First-principles data

Crystal	Symmetry	Functional	Remark	Result	experiment
ZB gallium arsenide	-	BEEF-vdW	-	isotropic shear modulus 39.2 GPa; isotropic Young's modulus 95.4 GPa; isotropic Poisson's ratio 0.216; elastic constant C11 93.1 GPa; elastic constant C12 37.5 GPa; elastic constant C13 37.5 GPa	shear modulus 46.6 GPa, Young's modulus 120 GPa (zincblende), Poisson's ratio 0.25, C11 118.77 GPa (zincblende, single crystal, 298 K, adiabatic), C12 53.84 GPa (zincblende, single crystal, 298 K, adiabatic)
L21 Co2MnSi	-	PBEsol	-	lattice constant a 5.560 Å	a = 5.62 Å (diffraction)
hcp Tb	P63/mmc	revPBE+D3	4f moments left out	magnetic moment 0.00 μB per atom	saturation moment per atom 9.34 μB (extrapolated to 0 K)
rock-salt europium monoxide	-	optB86b-vdW	-	longitudinal speed of sound 4.73 km/s; transverse speed of sound 2.77 km/s; Debye temperature 363 K	Debye temperature 350 K